Calculated properties

Compound & Symmetry & Case & Theory & Volume [Å³/atom] & experimental value \\
\hline
Cd6Te5S & I222 & - & PET-OMat-S (machine-learned potential) & 30.7 & - \\
W2Nb3C5 & P-6m2 & - & MACE-MPA-0 (machine-learned potential) & 11.1 & - \\
WN2 & P-6m2 & - & DFT (r2SCAN) & 9.5 & WN2 (R-3m): volume 13.18 Å³/atom (diffraction) \\
Ta4CuAg2 & Cmmm & - & r²SCAN+rVV10 & 16.5 & - \\
Pb3GeO & Imma & - & DFT-PBEsol & 23.6 & - \\
Sn2ZnSSe2 & P3m1 & - & PET-MAD-S 1.6 (machine-learned potential) & 30.9 & - \\
Cu2In & Cmcm & +0.5% biaxial strain in the (001) plane & hybrid DFT (HSE06) & 15.5 & - \\
Mn5Rh & P-62m & - & DFT-PBEsol & 10.9 & - \\
Ca2Cu3 & Immm & - & DFT-PBEsol & 19.2 & - \\
NbRu3RhAl3 & Amm2 & - & BLYP & 14.8 & - \\
B1 MgO & - & - & DFT-PBEsol & 9.4 & volume 9.33 Å³/atom (298 K, diffraction) \\
LaAgNiZn & R3m & - & HSE12s & 20.7 & - \\
Ga3AlN2P2 & P3m1 & +1.5% uniaxial strain along [11-20] & PET-OMat-S (machine-learned potential) & 16.2 & - \\
Ti2Ni & I4/mmm & +2.4% biaxial strain in the (001) plane & EAM (force field) & 15.4 & unstrained Ti2Ni (Fd-3m): volume 14.94 Å³/atom (diffraction) \\
Mg2CdZnTe4 & Pmm2 & - & r²SCAN0 & 32.4 & - \\
Ca2MgNSb & P4/mmm & - & DFT (r2SCAN) & 20.7 & - \\